Simulation summary

YAlTe2 in Pm
functional: r²SCAN
formation energy: -1.1 eV per atom

SrCa3S4 in P4/mmm
functional: r2SCAN+D3(BJ)
volume: 24 Å³ per atom

GaTaO4 in Cmmm
functional: SG4
transverse speed of sound in a polycrystal: 3.543 km/s
elastic Debye temperature: 530.1 K

La2IrPd in Amm2
functional: r2SCAN+D3(BJ)
density of states within about 0.2 eV of the Fermi level: 0.528 states/eV per atom
mean Fermi velocity: 5.598 10⁵ m/s

ordered Cd0.5Hg0.25Zn0.25S in R3m
functional: r²SCAN
hole mass (harmonic mean over directions): 0.325 m_e

CaTaNbO6 in Cm
functional: evGW0@r2SCAN
theoretical smallest direct gap: 6.325 eV

InS in I4/mmm
functional: rev-vdW-DF2
volume: 22 Å³ per atom
measured: InS (Pnnm): volume = 23.29 Å³/atom (diffraction)

BaMg2As2O8 in R-3
functional: r2SCAN+D3(BJ)-ATM
volume: 13 Å³ per atom